DFT results

Ba4Sr12LaAsS16 in P-1, No. 2 / r²SCAN+rVV10 / B0 53 GPa
beryllium telluride in P63mc, No. 186, H in an interstitial position / r²SCAN, against HSE06's band edges / donor level below the CBM 2.14 eV / distance of the deepest charge transition level from the closer band edge 0.76 eV / acceptor level position above Ev 0.76 eV / ΔE_form(H_i, q = +1) at the VBM 1.63 eV
BaTi30Mo6N39 in P-31m / DFT (r2SCAN) / crystallographic density Dx 5.76 g/cm3 / energy above the convex hull of competing phases 34 meV per atom / energy of cohesion 6.42 eV atom⁻¹ / density of states at the Fermi level 0.36 per eV per atom
Ti3Pd2Te in I4/mmm, No. 139 / DFT (r2SCAN) (remark: the magnetic order is undecided) / magnetization M 0.2 μ_B/atom
MnMo2O4 in Fd-3m, No. 227 / r²SCAN+U / mean atomic volume 13 Å^3/atom
CaAs2O6 in P-31m, No. 162 / DFT (r2SCAN) / crystallographic density Dx 4.59 g/cm3 / energy above the convex hull of competing phases -73 meV per atom / energy of cohesion 4.70 eV atom⁻¹
Ti12O23(O2) in Cm / DFT (r2SCAN) / E_form -3.2 eV atom⁻¹
GdBi18Sb5Se36 in Pm / r²SCAN+rVV10 / mean atomic volume 29 Å^3/atom
NaInGe2 in C2221 / HSE06 with spin-orbit coupling / calculated energy band gap 0.6 eV
In2AlAs3 in C2221, No. 20 / DFT (r2SCAN) / optical dielectric constant calculated with r2SCAN 10.51
NaPd6Au in Fm-3m, No. 225 / DFT (r2SCAN) / mean atomic volume 15 Å^3/atom
Ca7Ge2S6 in R-3m, No. 166 / r²SCAN+rVV10 / mean atomic volume 23 Å^3/atom
SrMg2Br6 in P-31m, No. 162 / DFT (r2SCAN) / mean atomic volume 30 Å^3/atom
natisite-type lithium vanadyl silicate / hybrid DFT (HSE06) / calculated smallest direct band-gap energy Eg,dir 4.06 eV
K9Al3H4F14 in P21/c, No. 14 / hybrid DFT (HSE06) / calculated smallest direct band-gap energy Eg,dir 5.11 eV
Sr2NiTaO6 in I4/m, No. 87 / DFT (r2SCAN) / calculated energy band gap 0.0 eV
PuV2O7 in Pa-3, No. 205 / DFT (r2SCAN) / E_form -2.8 eV atom⁻¹
Ga2Ti4N3 in R-3m, No. 166 / DFT (r2SCAN) / E_form -1.4 eV atom⁻¹
YMg3N3 in P63/mmc, No. 194 / DFT (r2SCAN) / mean atomic volume 13 Å^3/atom
CsHf15N18 in P-62m, No. 189 / r²SCAN+rVV10 / crystallographic density Dx 10.55 g/cm3 / energy of cohesion 7.38 eV atom⁻¹ / density of states at the Fermi level 0.095 per eV per atom
D019 La3Al / DFT (r2SCAN) / magnetization M 0.0 μ_B/atom
Re3RuC2 in Pmn21, No. 31 / DFT (r2SCAN) / crystallographic density Dx 16.61 g/cm3 / energy above the convex hull of competing phases 88 meV per atom / energy of cohesion 7.35 eV atom⁻¹ / density of states at the Fermi level 0.30 per eV per atom
Sr16Ti15PoO48 in P-1, No. 2 / hybrid DFT (HSE06) / crystallographic density Dx 5.33 g/cm3
MgMnMo3O8 in P63mc / r²SCAN+U / magnetization M 0.0 μ_B/atom
TaW2Ge in P4/nmm, No. 129 / DFT (r2SCAN) / shear modulus of elasticity 121 GPa / elastic modulus 308 GPa
wurtzite aluminium nitride / DFT (r2SCAN) / optical dielectric constant calculated with r2SCAN 4.20 [expt.: electronic permittivity 4.6]
aluminum chloride oxide in Pmmn, No. 59 / r²SCAN+rVV10 / E_form -2.7 eV atom⁻¹ [expt.: formation enthalpy -794.8 kJ/mol (powder, 298 K, solution calorimetry)]
La7SbO12 in R-3, No. 148 / r²SCAN+rVV10 / crystallographic density Dx 5.95 g/cm3 / energy above the convex hull of competing phases 134 meV per atom / energy of cohesion 6.69 eV atom⁻¹
SrTh13RuS13 in R3, No. 146 / r²SCAN+rVV10 / shear modulus of elasticity 41 GPa / elastic modulus 111 GPa
ThSiTe in I4/mmm, No. 139 / r²SCAN+rVV10 / magnetization M 0.0 μ_B/atom
NbZn2Al in P4/mmm / DFT (r2SCAN) / crystallographic density Dx 6.93 g/cm3 / energy above the convex hull of competing phases -26 meV per atom / energy of cohesion 3.57 eV atom⁻¹ / density of states at the Fermi level 0.21 per eV per atom
CuPF6 in R-3 / hybrid DFT (HSE06) / calculated smallest direct band-gap energy Eg,dir 3.86 eV